[r2SCAN] Bi2TiAlO6 (space group P4/mmm): E_form = -2.13 eV/atom
[MACE-MPA-0 (machine-learned potential)] SrSc2B2O7 (space group R32): E_form = -3.14 eV/atom
[LDA] Ni2Cu (space group I4/mmm) (remark: doubtful: it includes the strain energy of another functional's geometry): E_form = 0.59 eV/atom
[SevenNet-l3i5 (machine-learned potential)] WTiSTe3 (space group P-3m1) (remark: doubtful: it includes the strain energy of another functional's geometry): E_form = -0.53 eV/atom
[r2SCAN] Al2NP (space group P3m1) (remark: doubtful: it includes the strain energy of another functional's geometry): E_form = -0.87 eV/atom
[PET-OMAD-S (machine-learned potential)] NaCuPdH4 (space group I-4m2): E_form = 0.00 eV/atom
[rev-vdW-DF2] Pb5Ge3O8 (space group Cm): E_form = -1.19 eV/atom
[MACE-MPA-0 (machine-learned potential)] Sc4YInN6 (space group Pm): E_form = -1.53 eV/atom
[rVV10] MoSnS4 (space group P2/m): E_form = -0.54 eV/atom
[PET-OMat-S (machine-learned potential)] ordered Cd2Bi3I0.5Cl0.5 (space group C2): E_form = -0.16 eV/atom
[PBE] shcherbinaite (vanadium pentoxide) (remark: doubtful: it includes the strain energy of another functional's geometry): E_form = -2.21 eV/atom [experiment: formation enthalpy -1551 kJ/mol (powder, 298 K, standard enthalpy quoted from the CRC Handbook)]
[LDA] ordered PbHf0.5Ti0.5O3 (space group P4/mmm) (remark: doubtful: it includes the strain energy of another functional's geometry): E_form = -2.82 eV/atom
[PBE] Pr2Cr17B3 (space group R-3m): E_form = 0.18 eV/atom
[revPBE] TaNbN2 (space group Imm2) (remark: doubtful: it includes the strain energy of another functional's geometry): E_form = -0.96 eV/atom
[PBEsol] CuIn2 (space group Immm): E_form = 0.17 eV/atom
[LDA] Cu3NbO4 (space group P-43m): E_form = -1.08 eV/atom
[LDA] BaNbS3 (space group P63/mmc): E_form = -1.67 eV/atom
[MACE-MPA-0 (machine-learned potential)] Ru2GaP (space group P21): E_form = -0.41 eV/atom
[LDA] ordered Cd0.5Mg0.5WO4 (space group P2): E_form = -2.48 eV/atom
[rev-vdW-DF2] MoSeTe (space group P-6m2): E_form = -0.44 eV/atom
[PBE] NbGe2 (niobium digermanide) (space group Fddd): E_form = -0.32 eV/atom [experiment: NbGe2 (P6222): formation enthalpy -20.8 kcal/mol (298 K)]
[PBE+rVV10L] SnMoSe2Te2 (space group P-6m2): E_form = -0.27 eV/atom
[PBE] K2BiNbO6 (space group Fm-3m): E_form = -1.79 eV/atom
[LDA] Y3Sc4GaN8 (space group Pmmm) (remark: doubtful: it includes the strain energy of another functional's geometry): E_form = -1.88 eV/atom
[SCAN] ordered Ga0.5Al0.5N (space group P3m1), ordered P3m1 structure with 12% unlike-atom pairs (remark: doubtful: it includes the strain energy of another functional's geometry): E_form = -1.09 eV/atom
[PBE+D3(BJ)] ordered W0.25Mo0.75S0.75Se1.25 (space group Pm): E_form = -0.77 eV/atom
[PET-MAD-S 1.6 (machine-learned potential)] Ru3Ti (space group Immm): E_form = -0.19 eV/atom
[PBEsol] LiGaO2 (lithium gallate) (space group I41/amd): E_form = -2.05 eV/atom
[MACE-MPA-0 (machine-learned potential)] Ba2BiTaO6 (space group Fm-3m): E_form = -2.68 eV/atom
[PET-OMat-S (machine-learned potential)] K4CdAs2 (space group R-3m): E_form = -0.43 eV/atom
[PBEsol] ordered In0.5Ga0.5Sb0.5As0.5 (space group Cm): E_form = -0.13 eV/atom
[MACE-MPA-0 (machine-learned potential)] CaLaAlO4 (space group I4mm): E_form = -3.35 eV/atom